Simulation summary

[DFT-r2SCAN] Zr2Ru in P4/mmm: density = 8.20 g/cm³, energy above competing phases = 22 meV/atom, cohesive energy = 6.35 eV/atom, states at Fermi level = 0.57 per eV per atom
[r2SCAN+rVV10] ZrCl2 in No. 194: net magnetic moment = 0.0 μB per atom
[r2SCAN+rVV10] Ca2P2Se6 in No. 14: volume = 25 Å³ per atom [measured: volume = 24.90 Å³/atom (diffraction)]
[r2SCAN+rVV10] Ba3Sb2O in No. 55, (110) surface (remark: may be polar): surface energy = 0.7 J/m²
[DFT-r2SCAN] Mn3Cu in No. 12: bulk modulus = 93 GPa
[DFT-HSE06] rhombohedral BiFeO3 in R3c: theoretical band gap = 3.5 eV
[DFT-r2SCAN] La2RhGe3 in No. 191, (30-31) surface: surface energy = 1.1 J/m²
[DFT-r2SCAN] MnNb3O6 in No. 12: volume = 12 Å³ per atom [measured: MnNb3O6 (Immm): volume = 11.77 Å³/atom (298 K, diffraction)]
[DFT-r2SCAN] Ba8V7O22 in R-3m: theoretical band gap = 0.2 eV
[derived from a search for surface states (r2SCAN)] Sr3Ga4O9 in No. 2: share of the crystal's semilocal gap that the face keeps = 92 %
[DFT-r2SCAN] GeSb4Se8 in No. 216, temperature: 300, carriers: electrons, doping: 19: mobility of electrons at 300 K by AMSET along the second-best axis = 145 cm²/(V s), share of polar phonons in the pure crystal's scattering of electrons at 300 K = 98 %, rate at which polar phonons scatter electrons in the pure crystal at 300 K = 46.9 per ps, mobility with 10¹⁹ electrons per cm³ at 300 K by AMSET = 324 cm²/(V s), conductivity with 10¹⁹ electrons per cm³ at 300 K by AMSET = 520 S/cm, peak power factor with electrons at 300 K by AMSET along the best axis = 38.5 μW/(cm K²)
[DFT-r2SCAN] Hf8N5 in No. 115, H_{i} defect: binding energy of one added H atom = 0.32 eV, volume that one added H atom takes up = -0.4 Å³, change of the cell's net moment with one H atom added = 0.00 μB
[r2SCAN+rVV10] MgOsO4 in Cmmm: formation energy = -1.8 eV per atom
[r2SCAN+rVV10] Pd2Se3 in No. 166, (0001) surface: surface energy = 0.3 J/m²
[r2SCAN+rVV10] Rh3TlPbSe2 in No. 166: formation energy = -0.4 eV per atom
[DFT-r2SCAN] Rb2TiTeO6 in R3: depth of the self-trapped hole's level = 2.58 eV, hole self-trapping energy = 1.01 eV
[DFT-r2SCAN] ZrIrZn in Cmcm: theoretical band gap = 0.0 eV
[DFT-r2SCAN] BeZnSi2As4 in No. 82: shear modulus = 56 GPa, Young's modulus = 135 GPa
[r2SCAN+rVV10] Ge5Te4Se in No. 139: net magnetic moment = 0.0 μB per atom
[the study of a defect (r2SCAN, against HSE06's band edges, with one trapped carrier's self-interaction removed)] orthorhombic Y2Mo3O12 in No. 60, Ca_{Y} defect: defect's formation energy in mid-gap, under the growth that favours it = 1.35 eV
[HSEsol] Ag2HgGeSeS3 in No. 8: formation energy = -0.3 eV per atom
[DFT-r2SCAN] SrLaMgRuO6 in No. 7, (11-3) surface: surface energy = 1.4 J/m²
[DFT-HSE06] AgIr(SO4)2 in No. 12: theoretical least direct gap = 3.66 eV, theoretical band gap with spin-orbit coupling = 3.66 eV, density = 5.19 g/cm³, energy above competing phases = -16 meV/atom
[DFT-r2SCAN] Mg2ZrIn3 in No. 65: density = 6.18 g/cm³, energy above competing phases = 8 meV/atom, cohesive energy = 3.00 eV/atom, states at Fermi level = 0.31 per eV per atom
[r2SCAN+rVV10] BiRuSb14Te24 in No. 8: density = 6.55 g/cm³, energy above competing phases = 30 meV/atom, cohesive energy = 2.84 eV/atom, states at Fermi level = 0.23 per eV per atom
[r2SCAN+rVV10] Sc7Sb2Te2 in Imm2 (remark: the magnetic order is undecided): largest atomic moment = 0.44 μB, magnetisation = 0.04 T, size of the spin polarisation at Fermi level = 29 %, lead of parallel spins over the best other order = -14 meV per magnetic atom
[r2SCAN+rVV10] La3Pt4Ga7 in C2/m: formation energy = -1.0 eV per atom
[DFT-PBEsol] Nb5V2 in No. 139, (112) surface: surface energy = 2.5 J/m²
[DFT-r2SCAN] Er6Ni12Al18N in No. 38, no spin: volume = 15 Å³ per atom
[DFT-r2SCAN] NiPtO2 in No. 166: volume = 11 Å³ per atom
[DFT-HSE06] Dy3GaO6 in No. 36 (remark: 4f moments left out): net magnetic moment = 0.0 μB per atom
[DFT-r2SCAN] Bi2(SO4)3 in C2/c: formation energy = -1.5 eV per atom [measured: Bi2(SO4)3 (phase not stated): formation enthalpy = -2544.3 kJ/mol (298 K)]